At the r²SCAN+rVV10 level, Ca(ClO₂)₂ (calcium chlorite) in P1̄ (remark: without LO-TO splitting) shows a highest zone-center phonon of 826 cm⁻¹.
According to r2SCAN, rock-salt cesium fluoride (remark: without LO-TO splitting) has a highest zone-center phonon of 124 cm⁻¹. As measured, CsF (Fm-3m) has a highest zone-centre phonon of 127 cm⁻¹ (film, far-infrared transmission).
According to r2SCAN, Na3Sb(AsF6)2F6 in P312 (remark: without LO-TO splitting) has a highest zone-center phonon of 743 cm⁻¹.
According to r2SCAN, defect chalcopyrite cadmium thioaluminate in I4̄ (remark: without LO-TO splitting) has a highest zone-center phonon of 450 cm⁻¹. When it is measured, the highest zone-centre phonon is 449 cm⁻¹ (single crystal, Raman scattering).
According to r2SCAN, Li₂TiO₃ (lithium metatitanate) in Imm2 (remark: without LO-TO splitting) has a highest zone-center phonon of 636 cm⁻¹.
According to PBEsol, Ga₂S₃ (gallium sesquisulfide) in C2 (remark: without LO-TO splitting) has a highest zone-center phonon of 391 cm⁻¹. In experiments on Ga2S3 (Cc), the highest zone-centre phonon is 407 cm⁻¹ (powder, Raman scattering).
At the r2SCAN level, Li₂Sn₂Te₃ in R3̄m (remark: without LO-TO splitting) shows a highest zone-center phonon of 287 cm⁻¹.
According to r²SCAN+D4, α-tellurium dioxide (remark: without LO-TO splitting) has a highest zone-center phonon of 779 cm⁻¹. As measured, it has a highest zone-centre phonon of 786 cm⁻¹ (single crystal, 85 K, Raman scattering).
According to PBEsol, B1 lead(II) telluride (remark: without LO-TO splitting) has a highest zone-center phonon of 45 cm⁻¹. When PbTe (Fm-3m) is measured, the highest zone-centre phonon is 31.7 cm⁻¹ (a transverse optical mode, at 300 K).
At the r²SCAN+rVV10 level, Rb₂KAs in Fm3̄m (remark: without LO-TO splitting) shows a highest zone-center phonon of 104 cm⁻¹.
At the r2SCAN level, NaAlSiS4 in I-4 (remark: without LO-TO splitting) shows a highest zone-center phonon of 530 cm⁻¹.
At the r2SCAN level, KNi2S3 in R-3m (remark: without LO-TO splitting) shows a highest zone-center phonon of 382 cm⁻¹.
At the r2SCAN level, NaInSe2 in R-3m (remark: without LO-TO splitting) shows a highest zone-center phonon of 204 cm⁻¹.
At the r2SCAN level, UTiV₂O₁₀ in C2/c (remark: without LO-TO splitting) shows a highest zone-center phonon of 1013 cm⁻¹.
At the HSE06 level, NaBeH₃ in Pnma (remark: without LO-TO splitting) shows a highest zone-center phonon of 1893 cm⁻¹.
At the r2SCAN level, Rb2PtF6 in P-3m1 (remark: without LO-TO splitting) shows a highest zone-center phonon of 586 cm⁻¹.
At the r²SCAN+rVV10 level, TlIn₅S₈ in C2/m (remark: without LO-TO splitting) shows a highest zone-center phonon of 361 cm⁻¹.
According to r2SCAN, LaMoN3 in R3c (remark: without LO-TO splitting) has a highest zone-center phonon of 942 cm⁻¹.
At the r²SCAN+rVV10 level, Ag₄CuI₄Br in I4̄ (remark: without LO-TO splitting) shows a highest zone-center phonon of 145 cm⁻¹.
According to r²SCAN+rVV10, Tl₂ZnBr₄ in Pnma (remark: without LO-TO splitting) has a highest zone-center phonon of 237 cm⁻¹.
At the r2SCAN level, orthorhombic HCN in Imm2 (remark: without LO-TO splitting) shows a highest zone-center phonon of 3202 cm⁻¹. Experiment gives HCN (Imm2) a highest zone-centre phonon of 3136 cm⁻¹ (film, 120 K, infrared transmission).
At the r2SCAN level, NaSbP₂Se₆ in P2₁ (remark: without LO-TO splitting) shows a highest zone-center phonon of 516 cm⁻¹.
According to r²SCAN+rVV10, SrAs in P6̄2m (remark: without LO-TO splitting) has a highest zone-center phonon of 238 cm⁻¹.
At the r²SCAN+rVV10 level, Cs3LaCl6 in Fm-3m (remark: without LO-TO splitting) shows a highest zone-center phonon of 282 cm⁻¹.
According to r2SCAN, CsInO₂ in I4̄2d (remark: without LO-TO splitting) has a highest zone-center phonon of 686 cm⁻¹.
At the r²SCAN+rVV10 level, montroydite (mercury(II) oxide) in Pnma (remark: without LO-TO splitting) shows a highest zone-center phonon of 588 cm⁻¹.
According to r2SCAN, Na₂(NO₂)(NO₃) in P1 (remark: without LO-TO splitting) has a highest zone-center phonon of 1428 cm⁻¹.
According to r2SCAN, 2H-LiNbS2 in P63/mmc (remark: without LO-TO splitting) has a highest zone-center phonon of 460 cm⁻¹.
According to r2SCAN, NaI₂F in P6̄m2 (remark: without LO-TO splitting) has a highest zone-center phonon of 203 cm⁻¹.
At the r2SCAN level, LiScF4 in I41/a (remark: without LO-TO splitting) shows a highest zone-center phonon of 527 cm⁻¹.
At the r2SCAN level, Mg3SiO4F2 in Pnma (remark: without LO-TO splitting) shows a highest zone-center phonon of 991 cm⁻¹.
According to r2SCAN, Sr₂ScAsO₆ in Fm3̄m (remark: without LO-TO splitting) has a highest zone-center phonon of 813 cm⁻¹.